Calculated properties

crystal  space group  theory  remark  E_f [eV atom⁻¹]  expt.
Au4TeSe5  I4/m, #87  DFT-PBEsol  -  0.02  -
CoTi4S8  C2/m, #12  DFT-HSE06  doubtful: it includes the strain energy of another functional's geometry  -1.39  -
Ga5B3N7As  P3m1  rVV10  -  -0.31  -
AgMo4  I4/m, #87  DFT-PBEsol  -  0.35  -
CdPt6Fe  P4/mmm, #123  rMS-RPBEl  doubtful: it includes the strain energy of another functional's geometry  -0.23  -
CaBaP  P4/nmm, #129  PBEsol+D3(BJ)  -  -0.93  -
MnCrNb2  Fm-3m, #225  DFT-HSE06  -  0.54  -
Al5CoCu4  P4/mmm, #123  RPA@PBEsol  doubtful: it includes the strain energy of another functional's geometry  -0.23  -
In2BNP2  Cm, #8  MS0  doubtful: it includes the strain energy of another functional's geometry  -0.07  -
Zn4CoNb5  P4/mmm, #123  DFT (LDA)  -  -0.09  -
Sn3Ge5  R3m  WC  doubtful: it includes the strain energy of another functional's geometry  0.07  -
Sn6AgAu2  C2/m, #12  SCAN+rVV10  doubtful: it includes the strain energy of another functional's geometry  -0.03  -
Li2GeI4  I4/mmm  rev-vdW-DF2  -  -0.89  -
In6PSb5  Pmm2, #25  vdW-DF  doubtful: it includes the strain energy of another functional's geometry  -0.11  -
FeNiAl2  P4/mmm  DFT-HSE06  doubtful: the reference from which the result counts may be unsound  -0.32  AlFe0.5Ni0.5 (alloy, Pm-3m): formation enthalpy -89 kJ/mol (high-temperature direct synthesis calorimetry)
Ta3C2  Cmcm, #63  DFT-r2SCAN  doubtful: it includes the strain energy of another functional's geometry  -0.53  -